Simulation summary

| Crystal | Symmetry | System | Theory | Remark | Maximum zone-center phonon frequency (no LO-TO splitting) [cm⁻¹] | measured |
|---|---|---|---|---|---|---|
| cubic BaZrO3 | Pm-3m | -1.5% biaxial strain in the (001) plane | LDA | without LO-TO splitting | 577 | unstrained BaZrO3 (cubic perovskite, Pm-3m): highest zone-centre phonon 520 cm⁻¹ (ceramic, IR spectroscopy) |
| YScBN3 | Imm2 | - | PBEsol | without LO-TO splitting | 676 | - |
| Ge2Si | C2/m | at 4 gigapascals | GFN1-xTB (tight binding) | without LO-TO splitting | 424 | - |
| HfTiZr2O8 (hafnium titanium zirconium oxide) | I-42m | +0.75% biaxial strain parallel to (001) | r2SCAN | without LO-TO splitting | 741 | - |
| MgZnO2 | R-3m | -2% uniaxial strain along [1-100] | rigid-ion Morse (force field) | without LO-TO splitting | 714 | - |
| SiO2 | P6222 | +1% strain along [0001], no Poisson relaxation | PBE | without LO-TO splitting | 1152 | unstrained SiO2 (rutile (stishovite), P42/mnm): highest zone-centre phonon 967 cm⁻¹ (Raman scattering) |
| trigonal Te | P3121 | +1% biaxial strain parallel to (0001) | PBE | without LO-TO splitting | 131 | unstrained Te (P3221): highest zone-centre phonon 142 cm⁻¹ (Raman) |
| B20 CoSi | P213 | -1% biaxial strain parallel to (001) | PET-OMat-S (machine-learned potential) | without LO-TO splitting | 439 | unstrained CoSi (B20 cubic, P213): highest zone-centre phonon 423.4 cm⁻¹ (single crystal, 40 K, inelastic neutron scattering) |